Calculated properties

compound & symmetry & system & functional & remark & result & observed \\
\hline
bismuth pyrotitanate(110) surface & C2/m & 11.2 Å film & r2SCAN+D3(BJ) & - & surface energy γ 0.66 J/m2 & - \\
Hf3ZrMo2Si4 & Amm2 & - & r2SCAN+SOC & - & density of states N(E) averaged over approximately E$_{F}$ ± 0.4 eV 0.330 states/eV per atom; mixing enthalpy with respect to P4/mbm Hf$_{2}$MoSi$_{2}$ and P4/mbm Zr$_{2}$MoSi$_{2}$ 0.765 meV/atom & - \\
Ni5GeSi & P4/mmm & - & PBEsol & - & density of states N(E) averaged over approximately E$_{F}$ ± 0.4 eV 0.462 states/eV per atom & - \\
SrRuAgP & P4/nmm & - & PBEsol & - & formation enthalpy -0.63 eV atom⁻¹ & - \\
AcSCl(110) surface & F-43m & 17.2 Å film & PET-OMat-S (machine-learned potential) & - & surface energy γ 0.41 J/m2 & - \\
VCrMnGe & F-43m & neutral vanadium-on-Mn antisite defect, 32-atom cell & r2SCAN & doubtful & mean outward displacement of first-shell atoms from the defect site 0.002 Å; greatest distance moved by any host atom 0.028 Å & - \\
Ti$_{5}$Sn$_{4}$ & P6$_{3}$/mcm & neutral vacancy on the Sn sublattice (VSn) (9-fold site), 36-atom cell & HSE06 & - & density of states N(E) averaged over approximately E$_{F}$ ± 0.4 eV 0.619 states/eV per atom & - \\
NbCoSi & P4/nmm & (001) surface, 18.5 Å film & HSE06 & doubtful: it includes the strain energy of another functional's geometry & surface energy γ 2.71 J/m2 & - \\
FeBi$_{2}$HfO$_{6}$(010) surface & P2$_{1}$/c & 9.0 Å film & HSE06 & - & E$_{vac}$ − E$_{CBM}$ 2.74 eV & - \\
MnPd$_{8}$(110) surface & I4/mmm & 11.6 Å film & HSE06 & - & density of states N(E) averaged over approximately E$_{F}$ ± 0.2 eV 0.449 states/eV per atom; spin polarization P close to the Fermi level -42.65 %; largest local spin magnetic moment μ$_{spin}$ 4.382 Bohr magnetons & - \\
Sc2InAlC & P4/mmm & Sn substituting for In, 1 in 6 & HSE06 & - & energy of substitution -0.26 eV & - \\
AuCu$_{2}$(110) surface & I4/mmm & 8.6 Å film & r2SCAN+SOC & - & density of states N(E) averaged over approximately E$_{F}$ ± 0.2 eV 0.297 states/eV per atom & - \\
Li$_{5}$PS & P4/mmm & Ge on the P site (GeP), 1 in 8 & AM05 & doubtful & calculated max. energy gap near E$_{F}$ 0.894 eV & - \\
BaZn$_{6}$Si$_{2}$ & P4/mmm & Hg on the Zn site (HgZn) (12-fold site), 1 in 24 & r2SCAN & - & energy of substitution 0.10 eV & - \\
LaY4Se5 & R-3m & - & PET-OMAD-S (machine-learned potential) & - & bulk modulus 78 GPa & - \\
lanthanum cobaltate & Pnma & - & r2SCAN & - & volume per atom 11.0 Å3/atom & LaCoO3 (Pm-3m): volume 11.15 Å³/atom (diffraction) \\